1. W (Im-3m): PBEsol bulk modulus K 327 GPa; vs observed: bulk modulus = 323 GPa